Be2FeRuSi2 [Amm2]; PBEsol+DMFT; calculated energy band gap 0.00 eV
monoclinic Ta3Hf2(001) [No. 12], d_slab = 14.5 Å; HSE06; calculated energy band gap 0.00 eV
tetragonal Ti2TaO6 [No. 136]; PBEsol+DMFT; calculated energy band gap 0.00 eV
hexagonal SnTaSe2(11-20) [No. 194], d_slab = 8.5 Å; r2SCAN+SOC; calculated energy band gap 0.00 eV
tetragonal RhMnTiHf [No. 99]; HISS; calculated energy band gap 0.00 eV
monoclinic GaAgSTe(010) [No. 9], d_slab = 8.4 Å; r²SCAN; calculated energy band gap 1.74 eV
monoclinic AlCa2Ba [No. 11]; HSE06; calculated energy band gap 0.00 eV
orthorhombic PtSrH4 [No. 71]; GLLB-SC; calculated energy band gap 3.51 eV
cubic Ir2HfMg(110) [No. 225], d_slab = 11.2 Å; r²SCAN; calculated energy band gap 0.00 eV
SnSr2, (001)-cut slab, thickness of about 10 Å, with substitution of the outermost Sr by Ba; HSE06; calculated energy band gap 0.44 eV
Gd2S3-type yttrium oxide; EV93; calculated energy band gap 3.13 eV; vs experiment: Y2O3 (cubic, Ia-3): band gap = 5.6 eV
Sc5As4S [I4/m], (100) surface, 8.5 Å film; r²SCAN; calculated energy band gap 0.00 eV
Ti6VRh5 [Cmmm]; HSE06; calculated energy band gap 0.00 eV
tetragonal Sn2Ag2Ba [No. 139]; MS-B86bl; calculated energy band gap 0.00 eV
rhombohedral In2IrBa(11-20) [No. 160], d_slab = 9.3 Å; LDA; calculated energy band gap 0.00 eV
rhombohedral H3SBr [No. 160]; LDA (remark: doubtful: it relaxed to a cell whose proportions differ from the given one's by over 8%); calculated energy band gap 4.31 eV
Mo2Si3C5 [Imm2]; HSE06; calculated energy band gap 0.00 eV
rhombohedral Al2PtBa2(11-20) [No. 166], d_slab = 8.6 Å; HSE06; calculated energy band gap 0.00 eV
hexagonal lanthanum bromide(0001) [No. 176], d_slab = 6.7 Å; PBEsol; calculated energy band gap 2.86 eV; vs experiment: bulk LaBr3 (P63/m): band gap = 5.9 eV
tetragonal Bi2AuY [No. 129]; HSEsol; calculated energy band gap 0.00 eV
monoclinic ReMo4S8Se2 [No. 8]; r2SCAN+D3(BJ); calculated energy band gap 0.00 eV
monoclinic barium platinate [No. 12]; LDA; calculated energy band gap 1.68 eV
orthorhombic MoTaSe4 [No. 51], two-dimensional structure, 2 monolayers; HISS; calculated energy band gap 0.00 eV
CsHS [I4/m], (101) surface, 18.0 Å film; AM05; calculated energy band gap 3.48 eV